First-principles data

compound, symmetry, case, expt., theory, remark, theoretical band-gap energy [eV]
Mg6PAs3, R-3m, -, -, GGA-PBEsol, -, 0.61
LiVF3 (lithium vanadium fluoride), P6_3/mmc, lattice fixed to that of LiTaF3, -, HSE, -, 3.16
MgFe2O4 (magnesium iron oxide), I4_1/amd, uniaxially strained by -2.4% along [100], -, HSE, -, 2.70
YScN2, P4/mmm, -1.5% uniaxial strain along [100], -, HSE, "doubtful: the step to a band edge, which was taken from another method's bands, may not hold here", 0.89
GaSc3O6 (gallium scandium oxide), R3, -, -, HSE, -, 6.14
cubic BaZrO3, -, -, "band gap = 4.8 eV (cubic perovskite, powder, UV-visible spectroscopy)", GW (G₀W₀@LDA), -, 4.75
fluorite-type MgF2, -, under 4 GPa pressure, MgF2 (P42/mnm) at ambient pressure: band gap = 12.4 eV (reflectance), PBE+D4, -, 6.31
PbNbCSn, P3m1, -, -, rev-vdW-DF2, -, 0.00
Li4TiO4 (lithium titanium oxide), Cmcm, uniaxially strained by -1% along [001], -, PBE+U, -, 5.02
MnP-type PdSi, -, under 1.5 GPa pressure, "PdSi (B31, Pnma) at ambient pressure: band gap = 0 eV (a metal, no gap)", WC, -, 0.00
scheelite LaNbO4, -, -, "LaNbO4 (monoclinic fergusonite, C2/c): band gap = 4.35 eV (powder, UV-vis diffuse reflectance)", SCAN, -, 4.54
LaYO3 (lanthanum yttrium oxide), Cm, (001)-plane biaxial strain: -1%, -, LDA, -, 3.18
GeSi5N8, Pm, -0.8% uniaxial strain along [100], -, HSE06@PBE, -, 5.42
SnSi2O6, C222, -, -, r²SCAN, -, 4.07
Y2InN3 (yttrium indium nitride), P-3m1, uniaxially strained by +1% along [0001], -, HSE06@PBE, -, 1.67
Tl5Sb4Bi, Cm, -, -, HSE, "doubtful: the step to a band edge, which was taken from another method's bands, may not hold here", 0.00